Calculated properties

When Cu2NiTi3S8 (R-3m) (biaxially strained by +1.6% in the (0001) plane) is calculated with DFT (PBE), the net magnetic moment is 0.11 μB/atom.
We ran DFT-LDA on Pb2Nb2O7 (Fd-3m) (-2.4% biaxial strain in the (001) plane, other dimensions held) and found that its calculated smallest direct gap is 1.026 eV.
We ran DFT-LDA on Cu2NiSn (Cmcm) (biaxially strained by +0.5% in the (001) plane) and found that its density of states within about 0.2 eV of the Fermi level is 0.427 states/eV per atom, its energy relative to the unstrained cell is 0.393 meV/atom and its mean in-plane stress, positive in tension is 1.107 GPa.
We ran DFT-LDA on NiSnSb2 (R3m) and found that its density of states within about 0.2 eV of the Fermi level is 0.614 states/eV per atom and its mean Fermi velocity is 5.809 10⁵ m/s.
When Na2FBr (P4/mmm) is calculated with DFT (PBEsol), the volume is 20.6 Å³/atom.
When cubic perovskite NiAgF3 (Pm-3m) is calculated with MACE-MPA-0 (machine-learned potential), the longitudinal speed of sound in a polycrystal is 5.155 km/s, the transverse speed of sound in a polycrystal is 2.694 km/s and the elastic Debye temperature is 382.8 K.
We ran r2SCAN+rVV10 on MnFe2Co4Ni5 (Pmmm) and found that its volume is 10.9 Å³/atom.
We ran DFT (PBEsol) on Cd5ZnO6 (Cm) and found that its volume is 14.5 Å³/atom.
When RuGe (Pm-3m) is calculated with DFT (PBE) (remark: without LO-TO splitting), the highest zone-center phonon frequency is 155 cm-1.
When a two-dimensional (2D) nanosheet of GeS (+1.5% in-plane biaxial strain) is calculated with GLLB-SC, the calculated smallest direct gap is 2.604 eV.
When BaSrZr2O6 (Amm2) is calculated with DFT (PBE), the hole mass (harmonic mean over directions) is 1.311 m_e.
We ran WC on Sn9Si7 (Pm) and found that its volume is 28.2 Å³/atom.
When Zr2S3Te (Pmn21) is calculated with rev-vdW-DF2, the longest distance from Te to its first shell of neighbours is 2.968 Å.
We ran MACE-MPA-0 (machine-learned potential) on Sr2ZrRuO6 (C2/m) and found that its shear modulus (Hill average) is 54.26 GPa, its Young's modulus (Hill average) is 145.7 GPa, its Poisson's ratio (Hill average) is 0.342, its longitudinal speed of sound in a polycrystal is 6.293 km/s, its transverse speed of sound in a polycrystal is 3.083 km/s and its elastic Debye temperature is 433.1 K.
We ran DFT (PBEsol) on Ag2AuSn (P3m1) (+1.5% equibiaxial strain in (0001), other strain components zero) and found that its mean distance to the nearest neighbour is 2.893 Å, its shortest distance from Ag to its first shell of neighbours is 2.845 Å and its longest distance from Ag to its first shell of neighbours is 3.115 Å.
When AsSbCl3I3 (P3) is calculated with PBE+D3(BJ), the elastic constant C33 is 12.27 GPa, the elastic constant C44 is 3.26 GPa and the Poisson's ratio (Hill average) is 0.193.
When Ni7Si4 (P-6m2) (biaxially strained by -1.5% in the (0001) plane) is calculated with DFT (PBEsol), the strain normal to the (0001) plane is 1.041 %.
We ran SevenNet-0 (machine-learned potential) on SiC (P3m1) and found that its volume is 10.5 Å³/atom. Measurements on SiC (R3m) find a volume of 10.33 Å³/atom (diffraction).
When SnSi2O6 (C222) is calculated with DFT-LDA, the density is 3.133 g/cm³, the mean distance to the nearest neighbour is 1.644 Å, the lattice constant a is 5.182 Å, the lattice constant b is 9.478 Å, the lattice constant c is 5.845 Å and the mean distance from the Sn site to its 4 nearest neighbours is 1.915 Å.
We ran DFT (r2SCAN) on CaIrO3-type Ga2O3 (remark: doubtful: it includes the strain energy of another functional's geometry) and found that its formation energy is -1.81 eV/atom. When Ga2O3 (monoclinic beta, C2/m) is measured, the formation enthalpy is -1090 kJ/mol, or -2.26 eV/atom.
When CoCuAl2 (P4/mmm) is calculated with SevenNet-0 (machine-learned potential) (remark: without LO-TO splitting), the highest zone-center phonon frequency is 311 cm-1.
When LaSnAlTiO6 (F-43m) (uniaxially strained by -3.6% along [001], zero transverse strain) is calculated with DFT (PBE), the hole mass (harmonic mean over directions) is 0.542 m_e.
When Ge2SSe (R-3m) is calculated with PET-MAD-S 1.6 (machine-learned potential), the elastic constant C44 is 54.96 GPa, the Poisson's ratio (Hill average) is 0.242, the longitudinal speed of sound in a polycrystal is 4.573 km/s, the transverse speed of sound in a polycrystal is 2.668 km/s and the elastic Debye temperature is 318.6 K.
We ran DFT-LDA on CrFeB8 (P2/m) (remark: doubtful: it includes the strain energy of another functional's geometry) and found that its formation energy is -0.30 eV/atom.
We ran vdW-DF2 on B1 InN and found that its longitudinal speed of sound in a polycrystal is 5.285 km/s, its transverse speed of sound in a polycrystal is 3.177 km/s and its elastic Debye temperature is 428.2 K. In the lab, InN (P63mc) shows a Debye temperature of 660 K (298 K).
We ran SevenNet-l3i5 (machine-learned potential) on RhCo3 (P2_1/m) (biaxially strained by -4.5% in the (100) plane) and found that its energy relative to the unstrained cell is 30.03 meV/atom and its mean in-plane stress, positive in tension is -8.709 GPa.
We ran PBE+D3(BJ) on tetragonal BiOBr (P4/nmm) and found that its static dielectric constant is 40.1.
When Al3P2As (P3m1) is calculated with HSE06@PBE, the calculated band gap is 2.03 eV.
We ran GFN1-xTB (tight binding) on ordered GaSb0.25As0.75 (P-43m) and found that its volume is 25.3 Å³/atom.
We ran GFN1-xTB (tight binding) on Ga4PAs3 (Pmm2) and found that its volume is 23.6 Å³/atom.
We ran r2SCAN0 on hexagonal CdTe and found that its calculated smallest direct gap is 2.433 eV. In the lab, CdTe (P63mc) shows a band gap of 1.47 eV (film, UV-Vis absorption).
We ran vdW-DF-C09 on ordered AlAs0.75Sb0.25 (Amm2) and found that its formation energy is -0.38 eV/atom.